| formula | system | functional | calculated E_gap [eV] | lab value |
|---|---|---|---|---|
| cubic boron arsenide | +3.6% uniaxial strain along [111], other dimensions held | HSE06@PBE | 1.8 | unstrained BAs (cubic (zinc blende), F-43m): band gap = 1.82 eV (single crystal, 300 K, UV-visible absorption) |